Simulation summary

GdCl3 (P63/m), (0001) surface, 4.1 Å film by PBE => mean distance to the nearest neighbour 2.739 Å, distance between the film's outermost nuclei 2.994 Å, shortest distance between two atoms 2.739 Å
WS2 (P63/mmc), sheet, 1 layer by LDA => electron affinity 3.95 eV; vs expt.: WS2 (R3m): electron affinity 3.62 eV (film, 1 layer, inverse photoemission with UPS)
C1 O1 Y2 (R3̄m, rhombohedral) by PBE => density of states within about 0.4 eV of the Fermi level 0.139 states/eV per atom
Hf1 O4 Si1 (Pmn2₁, orthorhombic), (100) surface plane, 4.5 Å thick by HSE06@PBE => electron affinity 3.01 eV
Al1 Ti1 (C2/m, monoclinic), Nb dopant on a Ti site, 1 of 18 replaced by r2SCAN+rVV10 => density of states within about 0.4 eV of the Fermi level 0.618 states/eV per atom
Al1 Ru1 (R3̄m, rhombohedral) by PBEsol => resistivity times mean free path, ρλ (along c) 5.473 10⁻¹⁶ Ω m²
B6 P1 (R3̄m, rhombohedral) by r2SCAN => formation energy -0.33 eV per atom; vs expt.: formation enthalpy -129.7 kJ/mol (298 K, from white phosphorus; uncertainty up to 25 kcal/mol; assumed Debye temperature used, vapour equilibrium)
Ge6 Si5 Sn1 (P3m1, trigonal), neutral Ge vacancy (site 5 of 6), 36-atom simulation cell, with respect to the elemental phases by SevenNet-0 (machine-learned potential) (remark: doubtful) => formation energy 2.49 eV
B1 N1 (P6̄m2, hexagonal), atomically thin sheet, 1 ML by LDA => cleavage energy 0.34 J/m²
Br1 Cr1 S1 (Pmmn, orthorhombic) by r2SCAN => magnetic moment 1.00 μB per atom; vs expt.: saturation moment per atom 0.9167 μB (orthorhombic layered van der Waals, single crystal, in a saturating field, magnetization)
NaYbS2 (R-3m), (11-20) surface, 7.7 Å film by PET-OMat-S (machine-learned potential) => surface energy 0.76 J/m²
O6 Pb2 Ti1 Zr1 (Pmm2, orthorhombic), F dopant on an O site (next to 2 Ti), 1 of 24 replaced by SevenNet-l3i5+D3(BJ) (machine-learned potential) => substitution energy -0.75 eV
N5 Nb2 Ti3 (I4/mmm, tetragonal) by PET-OMAD-S (machine-learned potential) => lowest optical phonon at the zone centre (negative if imaginary) 106.9 cm⁻¹
rhombohedral Al₄C₃, neutral Cu at an interstitial site, 28-atom host supercell by LDA (remark: doubtful) => net spin moment of the cell 0.000 μB, largest spin moment on one atom 0.000 μB
Nb3 Ta3 W2 (Pmmm, orthorhombic) by PET-OMat-S (machine-learned potential) => transverse speed of sound in a polycrystal 1.518 km/s, elastic Debye temperature 197.2 K
Al1 Sb1 (I4̄m2, tetragonal), (100) surface plane, 13.7 Å thick by PW91 (remark: doubtful: it includes the strain energy of another functional's geometry) => surface energy 0.44 J/m²
Ge1 O8 Sn3 (Immm, orthorhombic) by PBEsol => calculated widest gap near the Fermi level 0.543 eV, calculated gap between filled and empty levels 0.543 eV
Al2 As1 Sb1 (R3m, rhombohedral) by PBE => lattice constant a 4.231 Å, lattice constant c 20.76 Å
Al4 As1 P1 Sb2 (P1, triclinic), neutral Sb vacancy (site 2 of 2), 32-atom simulation cell, with respect to the elemental phases by PBEsol => formation energy 2.34 eV
Al, (311) surface plane, 6.1 Å thick by r2SCAN+D3(BJ) (remark: doubtful: it includes the strain energy of another functional's geometry) => surface energy 1.29 J/m²; vs expt.: Al (Fm-3m): mean surface energy 0.98 J/m² (solid-vapor surface)
Ni1 Si2 (R3̄m, rhombohedral), Sb dopant on a Si site, 25% Sb-doped, under -2% (111) epitaxial strain by PBE => density of states within about 0.4 eV of the Fermi level 0.378 states/eV per atom
Ga4 Na1, slab cut parallel to the (100) plane, ~8 Å thick, outermost Ga replaced by Al by PBEsol (remark: doubtful) => density of states within about 0.2 eV of the Fermi level 0.417 states/eV per atom
Pd2 Si2 Th1, slab cut parallel to the (100) plane, ~10 Å thick, outermost Pd replaced by Ni by r2SCAN => density of states within about 0.2 eV of the Fermi level 0.654 states/eV per atom
Mo2 S6 W1 (Cm, monoclinic), atomically thin sheet, 1 ML by PBE+D3(BJ) => ionization energy 5.85 eV
WSeTe (P63mc), sheet, 1 layer by r2SCAN+D3(BJ) => mean distance to the nearest neighbour 2.603 Å, height between the outermost atoms 3.470 Å, lattice constant a 3.419 Å
Al5 As2 Ga1 Sb4 (C2, monoclinic) by LDA (remark: doubtful) => electron effective mass 0.12 electron masses
monoclinic HfO₂, W dopant on a Hf site, 1 of 8 replaced by PBE => net spin moment of the cell 2 μB
N3 Ti2 Zr1 (P3̄m1, trigonal), (101̄0) surface plane, 8.0 Å thick by PBE => density of states within about 0.2 eV of the Fermi level 0.551 states/eV per atom
trigonal Se (P3221), neutral Se vacancy, 27-atom cell, from the pure elements by PBEsol => formation energy 1.34 eV
B8 La1 Th1 W2 (Amm2, orthorhombic) by revTPSS => density of states within about 0.4 eV of the Fermi level 0.238 states/eV per atom
L12 Ni3Pt (Pm-3m), (111) surface, 4.2 Å film by PBE => magnetic moment 0.65 μB per atom
FePd5 (Cm) by EAM (force field) => shear modulus (Hill average) 52.44 GPa, Young's modulus (Hill average) 144.1 GPa, highest zone-centre vibration of the computed cell 217.4 cm⁻¹, Poisson's ratio (Hill average) 0.374, longitudinal speed of sound in a polycrystal 4.789 km/s, transverse speed of sound in a polycrystal 2.149 km/s